With r²SCAN, we obtain for NaCl-type SnS a lattice constant a of 5.804 Å, a ρ of 5.122 g/cm^3, a mean NN distance of 2.902 Å and a S–neighbour distance averaged over the 6 closest atoms of 2.902 Å. In the lab, it shows a = 5.8 Å (diffraction). In the lab, SnS (orthorhombic, Pnma) shows a density of 5.22 g/cm³ (298 K).
Calculations on the α-cristobalite SiO2 (100) surface (7.6 Å thick) with HSE06@PBE yield an IP of 9.39 eV. In experiments on SiO2 (amorphous), the ionisation energy is 9.4 eV.
Calculations on the rock salt MnO (110) surface (7.9 Å thick) with GGA-PBE (remark: not the ground state) yield an electron work function of 3.38 eV.
Calculations on a substitutional Al impurity (Al_Sn) in white tin (Sn) (x_Al = 12.5%) with r²SCAN+rVV10 yield a N(E) within ~0.4 eV of EF of 0.456 states/eV per atom.
With GGA-PBE, we obtain for Al on the Ge site (Al_Ge) in Ge1 N4 Si1 Sn1 (Imma) (1 out of 4) an energy of substitution of -1.31 eV.
With GGA-PBEsol, we obtain for Cl6 Cs1 Rb1 Sn1 (F-43m) an electron band mass of 0.51 m0.
With GGA-PBEsol, we obtain for a 2D form of As1 I3 an EA of 3.91 eV.
Calculations on the Ni1 Pt5 Si3 (010) surface (Amm2) (5.6 Å thick) with r²SCAN (remark: doubtful: it includes the strain energy of another functional's geometry) yield a γ_surf of 1.68 J m-2.
With GGA-PBE, we obtain for Cd3 S1 Se1 Te1 (P3m1) (remark: doubtful: the gap is so narrow that the bands may be crossed or inverted) a computed minimum vertical band gap of 0.077 eV.
Calculations on the Bi1 F6 Na1 (001) surface (Fm-3m) (13.0 Å thick) with r²SCAN yield an IP of 10.44 eV.
Calculations on PtNi2 (P2/m) with vdW-DF-cx yield a N(E) within ~0.2 eV of EF of 1.620 states/eV per atom, a spin polarisation near the Fermi level of -60.91 % and a largest on-site spin moment of 0.747 μ_B.
Calculations on As on the Ge site (As_Ge) in wurtzite Si0.5Ge0.5 (1 out of 18) with GGA-PBE yield an energy of substitution of 0.53 eV.
With GGA-PBEsol, we obtain for Br substituting for Se in PdSe2 (Pa-3) (1 in 16) a N(E) within ~0.4 eV of EF of 0.537 states/eV per atom.
Calculations on In substituting for Ga in spinel CdGa2O4 (Fd-3m) (1 in 8) with PBE0@PBE yield a computed largest gap near EF of 3.579 eV and a computed E_gap (HOMO-LUMO) of 3.579 eV. Experimentally, undoped CdGa2O4 (Fd-3m) has a band gap of 3.5 eV (powder, diffuse reflectance).
Calculations on MgCdCo4O8 (F-43m) with HSE (remark: doubtful: it includes the strain energy of another functional's geometry) yield an enthalpy of mixing ΔH_mix from the Fd-3m end members CdCo2O4 and MgCo2O4 of 16.33 meV per atom.
With HSE06@PBE, we obtain for ordered SnSe0.5Te0.5 (R-3m) (remark: doubtful: the step to a band edge, which was taken from another method's bands, may not hold here) a computed electronic band gap of 0.00 eV.